HfSe3 [P21/m, no. 11] | BEEF-vdW | volume: 25.5 Å³/atom
Cu2Au2Ag [C2/c, no. 15], under biaxial strain of +0.75% in the (001) plane | HSE03 | volume: 15.6 Å³/atom
AlAg2 [I4/mmm, no. 139] | HISS | volume: 16.5 Å³/atom
Pd3In2 [P-3m1] | MACE-MPA-0 (machine-learned potential) | volume: 19.7 Å³/atom
Y2S2Te [Immm, no. 71] | r²SCAN | volume: 30.3 Å³/atom
tetragonal rutile SnO2, under biaxial strain of -3.6% in the (100) plane | rigid-ion Morse (force field) | volume: 11.5 Å³/atom; vs expt.: unstrained SnO2 (P42/mnm): volume 11.91 Å³/atom (diffraction)
NbMoSe2Te2 [P3m1, no. 156] | BEEF-vdW (remark: doubtful) | volume: 25.2 Å³/atom
GePb3C3Sn [Amm2] | GGA-PBEsol | volume: 20.7 Å³/atom
CaPdAlSi2 [I-4m2], +1.2% biaxial strain in the (100) plane | r²SCAN+SOC | volume: 17.8 Å³/atom
RuPSe [P21/c, no. 14], at p = 9 GPa | HSE | volume: 15.3 Å³/atom
Na2HgSiSeTe3 [Cm, no. 8] | GGA-PBEsol | volume: 29.9 Å³/atom
Sc2VPd3 [P2/m, no. 10] | HSE | volume: 17.1 Å³/atom
Sc3ZrO [Pm-3m, no. 221] | r²SCAN | volume: 18.6 Å³/atom
InAlBAs3 [Cm, no. 8] | PET-OMAD-S (machine-learned potential) | volume: 20.9 Å³/atom
Re4S4Te3Se [R3m, no. 160], under biaxial strain of +0.5% in the (0001) plane | HSE | volume: 20.7 Å³/atom
Mo3TeS2Se3 [Cm, no. 8] | GFN1-xTB (tight binding) (remark: doubtful: it relaxed to a cell whose proportions differ from the given one's by over 8%) | volume: 19.2 Å³/atom
PbSi6C [P3m1, no. 156] | HSE | volume: 18.9 Å³/atom
Cs2CdHgSb2 [P-6m2, no. 187] | SCAN | volume: 40.1 Å³/atom
LaLuAg2Cu2Zn6 [Imm2, no. 44], under biaxial strain of +0.8% in the (010) plane | HSEsol | volume: 17.3 Å³/atom
MgBeGe2As2P2 [C2, no. 5] | PBEsol+D3 | volume: 20.4 Å³/atom
Tl2CdSnTe3Se [Cm, no. 8] | PET-MAD-S 1.6 (machine-learned potential) | volume: 31.1 Å³/atom
MnCu2Ga [Fm-3m, no. 225] | HSE | volume: 13.7 Å³/atom
ilmenite-type NiTiO3, uniaxially strained by -1.5% along [0001] | GGA-PBEsol (remark: not the ground state) | volume: 9.7 Å³/atom; vs expt.: unstrained NiTiO3 (R-3): volume 10.11 Å³/atom (diffraction)
MgRuGa [Pmmm, no. 47], under biaxial strain of +0.8% in the (100) plane | r²SCAN | volume: 18.2 Å³/atom
Pd2AlIn3 [Pn-3m] | GGA-PBEsol | volume: 20.4 Å³/atom
SrCaRu2Ge2 [P4mm] | LAK | volume: 22.8 Å³/atom
In2CH2 [P-3m1] | r²SCAN0 | volume: 17.1 Å³/atom
NbW4Mo [C2/m], +1.5% uniaxial strain along [010] | HSE | volume: 16.1 Å³/atom
HfPt3S8 [P-3m1, no. 164], under biaxial strain of -3% in the (0001) plane | MACE-MPA-0+D3(BJ) (machine-learned potential) | volume: 18.9 Å³/atom
V2Ni2PtPd [Pmm2, no. 25], under biaxial strain of -1.5% in the (100) plane | HSE | volume: 12.5 Å³/atom
PtNiCu2 [P4/mmm] | GGA-PBEsol | volume: 12.1 Å³/atom
Mg4O3F2 [C2/m, no. 12] | GGA-PBEsol | volume: 10.4 Å³/atom